Calculated properties

- smithsonite (ZnCO3) (R-3c): PW91 direction-averaged hole mass m_h (harmonic mean) 1.744 m0
- lead tin chloride PbSnCl6 (No. 146): HSE06 hybrid DFT calculated bandgap 3.70 eV
- Li2H2SbCl (No. 6), at a pressure of 7.5 GPa: DFT (PBE) (remark: doubtful) shortest Sb–neighbor distance in the first coordination shell 1.739 angstrom, longest Sb–X distance (X = first-shell neighbor) 1.739 angstrom
- rock-salt CdS (Fm-3m), +4.5% biaxial strain in the (001) plane, other dimensions held: MACE-MPA-0 (machine-learned potential) (remark: without LO-TO splitting) top zone-centre optical mode 127 cm^-1 [observed: CdS (F-43m): highest zone-centre phonon = 246 cm⁻¹ (film, 4.1 nm, 100 K, in situ resonant Raman)]
- ordered NiGe0.25Si0.75 (No. 6), under uniaxial strain of -1% in the [010] direction: DFT (PBEsol) longest Ge–X distance (X = first-shell neighbor) 2.715 angstrom, mean lateral strain ε_lat 0.433 %
- intermetallic HfV (No. 166): DFT (PBE) cell volume per atom 18.4 Å³/atom
- rhombohedral molybdenum(IV) selenide: rVV10 cell volume per atom 21.3 Å³/atom
- ordered In0.2Al0.8N (No. 160), at the lattice parameters of InGa4N5: DFT (PBE) direction-averaged hole mass m_h (harmonic mean) 0.655 m0
- TlGaSSe, two-dimensional crystal: HSEsol calculated direct band gap 1.099 eV
- TaSnS2Se2, two-dimensional crystal, in-plane strain: +0.8%, biaxial: DFT-LDA mean nearest-neighbour (NN) spacing 2.498 angstrom, geometric thickness (center to center of the outermost atoms) 3.030 angstrom, shortest S–neighbor distance in the first coordination shell 2.411 angstrom, longest S–X distance (X = first-shell neighbor) 2.722 angstrom
- Pb5C3Ge2 (No. 156), at a pressure of 1.5 GPa: SCAN electronic DOS in a window of about ±0.2 eV centered on the Fermi energy 0.202 states/eV per atom
- Ti4Al2CN (No. 164), -1.5% biaxial strain in (0001), no Poisson relaxation: SevenNet-0 (machine-learned potential) strain energy E_s 6.329 meV/atom, half-trace of the in-plane stress tensor (compression negative) -5.139 GPa
- hafnium vanadium titanium oxide HfVTi2O8 (No. 3): MACE-MPA-0 (machine-learned potential) (remark: without LO-TO splitting) top zone-centre optical mode 757 cm^-1
- ordered Si0.5Ge0.5 (No. 156), under uniaxial strain of +2% in the [0001] direction: DFT (PBEsol) strain energy E_s 4.182 meV/atom, tension-positive uniaxial stress 3.116 GPa
- rutile NbO2 (P42/mnm): DFT (PBEsol) formation energy from the elements -2.65 eV/atom [observed: formation enthalpy = -190.9 kcal/mol (tetragonal, TiO2 type, 298 K)]
- MnP-type cobalt monophosphide: r2SCAN meta-GGA formation energy from the elements -0.52 eV/atom [observed: formation enthalpy = -125.6 kJ/mol (298 K, relative to white phosphorus)]
- tin magnesium oxide SnMgO2, two-dimensional crystal: DFT (PBE) mean 2D Young's modulus 50.14 N/m
- intermetallic PdNi (No. 187): DFT (PBE) cell volume per atom 13.3 Å³/atom
- tantalum titanium carbide Ta5TiC6 (No. 12), biaxially strained by -1.2% in the (001) plane: SevenNet-0 (machine-learned potential) strain energy E_s 4.359 meV/atom, half-trace of the in-plane stress tensor (compression negative) -5.326 GPa
- Mg2PBr (No. 160), biaxially strained by -1% in the (11-20) plane: HSE06@PBE calculated bandgap 1.13 eV
- Y2HfSiO7 (No. 8): PBE0@PBE calculated direct band gap 7.352 eV
- bismuth antimonide Bi5Sb3 (No. 160), at a pressure of 1.5 GPa: r2SCAN meta-GGA cell volume per atom 33.4 Å³/atom
- lithium metatantalate (LiTaO3) (No. 15): PBE0@PBE calculated bandgap 6.81 eV [observed: LiTaO3 (R3c): band gap = 4.7 eV]
- ordered In0.5Ga0.5Se0.5Te0.5 (No. 160): DFT-LDA lowest zone-centre optic mode frequency (negative when imaginary) 41.99 cm^-1